Computed values

Within GGA-PBEsol, Ca1 P2 Pd2 [I4/mmm] is found to have a density of electronic states g(E) within roughly 0.2 eV on either side of the Fermi level of 0.359 states/eV per atom, an unscreened plasma energy averaged over polarisation directions of 5.080 eV, a ħω_p,ab of 4.452 eV, a Drude plasma energy ħω_p along the c axis of 6.146 eV, a ρ$_{0λ}$ averaged over transport directions of 12.94 10⁻¹⁶ Ω m² and a resistivity–mean free path product in the basal plane of 15.99 10⁻¹⁶ Ω m².
Within GGA-PBEsol, Bi2 Ca1 Mg2 [P$\bar{3}$m1] (2 GPa) is found to have a mean atomic volume of 28.1 A^3/atom. Experimentally, Bi2 Ca1 Mg2 (P-3m1) at ambient pressure has a volume of 29.57 Å³/atom (173 K, diffraction).
Be1 Se1 Te1 Zn1 [R3m] (ε_[0001] = +1%, uniaxial) was studied in RPBE, where its calculated minimum vertical band gap equals 1.637 eV.
Al1 As3 Ga2 [I$\bar{4}$m2] (ε_[100] = +0.75%, uniaxial) was studied in r²SCAN, where its CBM effective mass equals 0.08 mₑ.